1. C₆H₈Cl₂N₂Ni (#13), under an applied pressure of 6 GPa: LDA+U calculated minimum direct energy gap 2.436 eV
2. Ir₇Pb₆Y₄ (#229): r²SCAN cell length a 8.873 Å, crystal density 14.00 g/cm3, average nearest-neighbor distance 2.858 Å, minimum distance from Ir to its nearest neighbors 2.769 Å, distance from iridium to the furthest atom in its first coordination sphere 3.137 Å
3. ScNi2TaO6 (R3): PBEsol enthalpy of formation -2.18 eV per atom
4. Co₅Cu₇ (#65): PBEsol+DMFT largest long-lived d-shell local moment in the paramagnetic state 0.987 μB, maximum equal-time d-shell moment 1.633 μB, quasiparticle mass enhancement 1/Z 2.771
5. antiperovskite Ca3SnO (Pm-3m), +1.5% uniaxial strain along [111], other dimensions held: LDA strain energy Es 1.909 meV atom⁻¹, uniaxial normal stress (compression negative) 2.094 GPa
6. Y2CoPt (P4/mmm): rSCAN (remark: doubtful: it includes the strain energy of another functional's geometry) enthalpy of formation -0.75 eV per atom
7. Ge₂LaNiRu (#129): r2SCAN-L density of electronic states g(E) within roughly 0.2 eV on either side of the Fermi level 0.551 states/eV per atom
8. CdO₃Ti (#26): r²SCAN enthalpy of formation -2.55 eV per atom [lab value: CdO3Ti (α): formation enthalpy = -294.42 kcal/mol (298 K)]
9. C7H5Br2NO2 (P-1), +3% uniaxial strain along [001]: HSE06+D3(BJ) (remark: doubtful) CBM effective mass 6.02 m₀
10. Ag₂MgSeSnTe₃ (#38), 42% unlike-species pairs, Cm ordering: PET-OMat-S (machine-learned potential) K0 37 GPa
11. Ta2WMoN4 (P3m1): PET-OMAD-S (machine-learned potential) isotropic shear modulus μ (Hill approximation) 222.8 GPa, Young's modulus (Voigt–Reuss–Hill average) 548.1 GPa, stiffness matrix element C11 595.1 GPa, stiffness matrix element C12 196.9 GPa, stiffness matrix element C13 186.4 GPa, stiffness matrix element C33 720.0 GPa
12. HgSe₂SnTe₂Zn₂ (#1): MACE-MPA-0 (machine-learned potential) volume per atom 30.8 A^3/atom
13. Hf₂S₁₀SnTi₂ (#12), +2.4% equibiaxial strain in (100): rev-vdW-DF2 direction-averaged hole mass mh (harmonic mean) 0.696 m₀, strain energy Es 6.485 meV atom⁻¹, average in-plane stress (tensile positive) 2.083 GPa
14. Br₅ClCrCs₂ (#107), (001) in-plane biaxial strain of +2.4%, no out-of-plane cell relaxation: SOGGA density of electronic states g(E) within roughly 0.2 eV on either side of the Fermi level 1.117 states/eV per atom, DOS spin polarization near EF 72.33 %, largest single-site spin moment (m_max) 2.245 μB, strain energy Es 2.541 meV atom⁻¹, average in-plane stress (tensile positive) 0.498 GPa
15. Ca3CdZn2N2As2 (Pm): r²SCAN E_onset (α = 10 μm⁻¹) 2.012 eV, R at 589 nm 32.60 %, real part of the complex refractive index at 589 nm 3.582, extinction coefficient at 589 nm 0.512, real part of the complex refractive index at 193 nm 1.465, extinction coefficient at 193 nm 1.838
16. B6NP5 (Pmm2), +1.5% biaxial strain in the (001) plane: r2SCAN+D4 E_onset (α = 10 μm⁻¹) 3.737 eV, R at 589 nm 26.48 %, real part of the complex refractive index at 589 nm 3.119, extinction coefficient at 589 nm 0.044, real part of the complex refractive index at 193 nm 4.002, extinction coefficient at 193 nm 3.038
17. Ge₂NiPt₂V (#115): PBEsol crystal density 12.25 g/cm3, average nearest-neighbor distance 2.546 Å, cell length a 3.765 Å, c-axis length 6.169 Å, average V-site bond length (12 nearest neighbors) 2.637 Å
18. Li₂S (#194): PBEsol K0 41 GPa [lab value: Li2S (Fm-3m): bulk modulus = 41 GPa]
19. F₅OTi₂ (#44): PBEsol total magnetic moment per atom 0.12 μB/atom
20. Pb₃Se₃SnTe (#38): PBEsol volume per atom 29.1 A^3/atom
21. GeSe2 (I-42d), +2.4% biaxial strain in the (001) plane, other dimensions held: r²SCAN direction-averaged hole mass mh (harmonic mean) 0.550 m₀, strain energy Es 3.530 meV atom⁻¹, average in-plane stress (tensile positive) 0.787 GPa
22. Ba₂HgNRu (#123): PBEsol K0 64 GPa
23. HfSbTi (#189): r²SCAN crystal density 9.586 g/cm3, average nearest-neighbor distance 2.797 Å, cell length a 7.302 Å, c-axis length 3.918 Å, average Sb-site bond length (9 nearest neighbors) 2.859 Å
24. GeBiSbTe4, sheet, +3.6% biaxial strain in its plane: HSE06 average nearest-neighbor distance 2.948 Å, thickness d from the bottommost to the topmost atom 10.87 Å, minimum distance from Bi to its nearest neighbors 3.107 Å, distance from bismuth to the furthest atom in its first coordination sphere 3.223 Å